DFT results

formula; space group; case; method; remark; result; expt.
Ti39S40; Cm; -; DFT-PBEsol; -; "G 108 GPa; elastic modulus (E) 262 GPa"; -
LiB₂C₂; R3̄m; -; r²SCAN+D4; -; "mass density 2.10 g cm⁻³; formation energy with respect to competing phases 272 meV per atom; N(EF) 0.24 per eV per atom"; -
K₂Ti₅N₇; R3̄m; -; DFT-r2SCAN; -; formation energy from the elements -1.48 eV atom⁻¹; -
TiCoCu₂; Pmmn; -; DFT-r2SCAN; -; "charge-current spin polarization Pj (majority spin positive) 0.00 %; lowest plasma frequency ωp along any direction 2.60 eV; ωp (maximum over directions) 2.69 eV; ρ × λ 22.7 10⁻¹⁶ Ω m²; best-axis ρλ product 21.3 10⁻¹⁶ Ω m²; resistivity scaling figure of merit ρ0 × λ (worst axis) 24.2 10⁻¹⁶ Ω m²"; -
tantalum diselenide (TaSe₂); P6̄m2; (0001) surface plane, same orientation, cut at a different position; r²SCAN+rVV10; -; surface formation energy 0.19 J/m²; -
tantalum hemicarbide (Ta₂C); P6₃/mmc; (101̄1) surface plane; DFT-r2SCAN; -; surface formation energy 2.71 J/m²; -
europium hafnate pyrochlore; -; -; DFT-HSE06; -; "calculated minimum direct band gap 3.02 eV; mass density 8.74 g cm⁻³; formation energy with respect to competing phases -28 meV per atom"; -
Sr23BeZr4O32; Cm; -; PBE0; -; volume per atom 17.3 Å³/atom; -
HgMo₂Te₄; P6̄m2; -; r²SCAN+rVV10; -; bulk modulus B 36 GPa; -
LiVO3; C2/c; -; DFT-r2SCAN; -; volume per atom 12.9 Å³/atom; -
ScVO₃; R3̄; -; DFT-HSE06; the magnetic order is undecided; "highest magnetic moment on any atom 1.55 μB; μ0M 0.00 T; ferromagnetic stabilization energy relative to the lowest competing magnetic order -1 meV per magnetic atom"; -
LiCa2Mg2AlN4; P-1; -; DFT-r2SCAN; -; high-frequency dielectric constant ε∞ (r2SCAN) 4.94; -
ordered inverse spinel magnesium gallate(100); P4₁22; -; DFT-r2SCAN; -; r²SCAN adsorption energy E_ads of molecularly adsorbed CH₄ -0.18 eV; -
CdBeS₂; Pna2₁; -; G₀W₀@r²SCAN (with r²SCAN's spin-orbit coupling added); -; "calculated smallest direct gap from G0W0 with spin-orbit coupling 4.06 eV; calculated energy difference between the lowest direct and fundamental quasiparticle gaps (G₀W₀ including spin–orbit coupling) 0.00 eV"; -
La₃BN(121); Pnma; -; DFT-r2SCAN; -; surface formation energy 0.75 J/m²; -
AsP6; P2; -; vdW-DF3-opt2; -; calculated minimum direct band gap 1.38 eV; -
Au2Ti5Sn17O48; C2; -; r²SCANh; the magnetic order is undecided; "highest magnetic moment on any atom 0.42 μB; μ0M 0.00 T; ferromagnetic stabilization energy relative to the lowest competing magnetic order -0.1 meV per magnetic atom"; -
HfHg; P4/nmm; -; DFT-r2SCAN; -; magnetic moment 0.00 μB/atom; -
Ba₄NiSe₃; I4/mmm; -; r²SCAN+rVV10; -; magnetic moment 0.00 μB/atom; -
silica (SiO₂); P1̄; -; r²SCAN+rVV10; -; calculated bandgap 6.26 eV; SiO2 (P3221): optical gap = 8.5 eV (the onset of absorption, not the exciton's peak, at 80 K, by optical absorption, on a single crystal)
CsIn₃Br₆; Pnnm; -; DFT-HSE06; -; calculated bandgap 2.31 eV; -
Ca₂Pd₃O₅; Cccm; -; DFT-r2SCAN; -; bulk modulus B 163 GPa; -
La₄Ni₂GaSi₃BrF; R3m; -; r²SCAN+rVV10; -; "mass density 5.78 g cm⁻³; formation energy with respect to competing phases 49 meV per atom; cohesive energy 5.24 eV atom⁻¹; N(EF) 0.38 per eV per atom"; -
GdAg24Al7F48; P-1; -; DFT-r2SCAN; the magnetic order is undecided; magnetic moment 0.09 μB/atom; -
kusachiite (copper bismuth oxide); -; (001) surface plane, slab: large; RPBE; relaxed again to a volume 9% larger than its try's; RPBE adsorption energy of OH 0.93 eV; -
CaBAsO5; C2/c; -; DD-RSH-CAM with spin-orbit coupling; -; calculated DD-RSH-CAM minimum direct gap minus fundamental gap 0.01 eV; -
HfCu2; P6/mmm; -; DFT-r2SCAN; -; volume per atom 14.7 Å³/atom; -
MgCdAs₄; F222; -; DFT-r2SCAN; -; volume per atom 24.8 Å³/atom; -
V20PTe15; Pm; -; DFT-PBEsol; -; bulk modulus B 72 GPa; -
SnGeTe2; P21/c; -; DFT-r2SCAN; -; bulk modulus B 19 GPa; -
CeIn₄Al₃(BO₃)₈; R3̄; neutral vacancy on the O sublattice, O-rich regime; DFT-HSE06; -; defect formation energy 4.70 eV; -
HfFeAl; Cmcm; -; DFT-r2SCAN; -; "G 94 GPa; elastic modulus (E) 228 GPa"; -